Calculated properties

tetragonal BaTiO3 in P4mm, at 4 GPa by PBEsol+U (remark: doubtful) → calculated direct gap E_g,dir 2.218 eV [measured: BaTiO3 (tetragonal, P4mm) at ambient pressure: smallest direct gap 3.05 eV (single crystal, 298 K, from k^2 extrapolation, optical absorption edge)]
SnSi3O8 in C2/m, -2% biaxial strain in the (010) plane by DFT (PBE) → calculated direct gap E_g,dir 3.270 eV
Zn5S2SeTe2 in I-4m2, #119 by DFT (PBE) → calculated direct gap E_g,dir 0.910 eV
AgTaO3 (silver tantalate) in R-3c, #167, +4.5% [1-100] uniaxial strain, lateral dimensions fixed by DFT (LDA) → calculated direct gap E_g,dir 1.688 eV
ideal β-cristobalite GeO2 in Fd-3m by GW (G0W0@PBE) → calculated direct gap E_g,dir 5.897 eV [measured: GeO2 (rutile, P42/mnm): band gap 4.68 eV]
Al5P2As3 in I-4m2, #119, +1% uniaxial strain parallel to [100] by hybrid DFT (HSE06) → calculated direct gap E_g,dir 2.227 eV
LiTl2Bi3Se6 in C2/m, #12, -1.5% (010) biaxial strain by HSE06@PBE → calculated direct gap E_g,dir 1.041 eV
Zn5SSe3Te in Imm2, #44, (001) in-plane biaxial strain of +1.6%, no out-of-plane cell relaxation by RPBE → calculated direct gap E_g,dir 0.886 eV
Mg4Se3Te in P3m1, #156 by WC → calculated direct gap E_g,dir 1.685 eV
zinc-blende gallium monoarsenide by hybrid DFT (HSE06) → calculated direct gap E_g,dir 1.022 eV [measured: band gap 1.43 eV (sphalerite, at Γ)]
Ga4AlNP4 in R3m by PBEsol0 → calculated direct gap E_g,dir 1.544 eV
TlI in Fm-3m, +1% biaxial strain in the (001) plane, other dimensions held by HSE06@PBE → calculated direct gap E_g,dir 2.787 eV [measured: unstrained TlI (Cmcm): band gap 2.87 eV (single crystal, 2 K, polarised reflectance)]
CsCl (caesium chloride) in Pm-3m, #221, lattice fixed to that of CsBr by GW (G0W0@PBE) → calculated direct gap E_g,dir 7.191 eV [measured: unstrained CsCl (Pm-3m): band gap 8.0 eV]
SiS2-type beryllium diiodide, +0.8% uniaxial strain parallel to [001] by DFT (r2SCAN) → calculated direct gap E_g,dir 4.446 eV
SC16 copper monobromide, external pressure of 4 GPa by hybrid DFT (HSE06) → calculated direct gap E_g,dir 1.860 eV [measured: CuBr (zinc blende, F-43m) at ambient pressure: band gap 3.05 eV (298 K)]
KTaO3 in Pm-3m, +0.8% biaxial strain in the (111) plane by DFT (PBE) → calculated direct gap E_g,dir 2.823 eV [measured: unstrained KTaO3 (Pm-3m): smallest direct gap 4.35 eV (single crystal, spectroscopic ellipsometry)]
Al4TeSe2S in P3m1 by HSE06@PBE → calculated direct gap E_g,dir 1.982 eV
ZnCd2SSe2 in Imm2 by PBE0@PBE → calculated direct gap E_g,dir 2.222 eV
TaNbO5 in I4mm, #107 by HSE06@PBE → calculated direct gap E_g,dir 3.163 eV
SrZnS2 in R-3m by DFT (PBE) → calculated direct gap E_g,dir 1.945 eV
tetragonal rutile tin(IV) oxide by GW (G0W0@LDA) → calculated direct gap E_g,dir 2.728 eV [measured: band gap 3.5 eV (n-type electrode)]
TiO2 (titanium(IV) oxide) in P6_222, #180 by DFT (PBE) → calculated direct gap E_g,dir 3.398 eV [measured: TiO2 (anatase, I41/amd): smallest direct gap 3.5 eV]
Mg3SeTe2 in Imm2, #44, +3% [100] uniaxial strain, lateral dimensions fixed by DFT (LDA) → calculated direct gap E_g,dir 1.928 eV
ZrSSe in P3m1, #156 by PBE+D3(BJ) → calculated direct gap E_g,dir 1.204 eV